Calculated properties

r2SCAN+rVV10 gives the sodium manganese sulfide Na2Mn3S4 [#8] an enthalpy of formation of -1.2 eV/atom.
PBE gives the cesium sodium selenide CsNaSe [#198] an enthalpy of formation of -1.1 eV/atom.
r2SCAN+rVV10 gives Fe3Nb3SbTe3 [#160] an enthalpy of formation of -0.2 eV/atom.
HSE06 gives the lithium barium tantalum oxide LiBaTaO4 [#82] an enthalpy of formation of -2.9 eV/atom.
HSE06 gives the cesium copper phosphide Cs3Cu3P2 [#166] an enthalpy of formation of -0.4 eV/atom.
r2SCAN+rVV10 gives the cadmium gallium antimonide Cd3GaSb3 [#33] an enthalpy of formation of 0.0 eV/atom.
r2SCAN gives double perovskite Ba2InSbO6 an enthalpy of formation of -2.4 eV/atom.
r2SCAN gives the gadolinium platinum aluminum silicide Gd2PtAl6Si4 [#166] an enthalpy of formation of -0.6 eV/atom.
r2SCAN+rVV10 gives the rubidium lanthanum zinc telluride Rb2La2ZnTe5 [#11] an enthalpy of formation of -1.5 eV/atom.
PBE gives B2 YRh [Pm-3m] an enthalpy of formation of -0.8 eV/atom. As measured, YRh (Pm-3m) has a formation enthalpy of -152 kJ/mol.
r2SCAN gives the lithium lead iridium fluoride LiPbIrF6 [#82] an enthalpy of formation of -2.2 eV/atom.
r2SCAN predicts that EuMg2Bi2 intermetallic [#164] has an enthalpy of formation of -0.7 eV/atom.
PBE gives H2SO4 (sulfuric acid) [#15] an enthalpy of formation of -1.1 eV/atom. Measurements on H2SO4 (phase not stated) find a formation enthalpy of -193.1 kcal/mol (from rhombic sulfur and gaseous elements).
r2SCAN predicts that EuGaBS4 [I222] has an enthalpy of formation of -1.2 eV/atom.
HSE06 gives LiAlO2 (lithium aluminate) [#227] an enthalpy of formation of -2.8 eV/atom. When LiAlO2 (γ, P41212) is measured, the formation enthalpy is -1188.7 kJ/mol (298.15 K, solution calorimetry).
r2SCAN predicts that the vanadium molybdenum silicide V3Mo3Si2 [#155] has an enthalpy of formation of -0.5 eV/atom.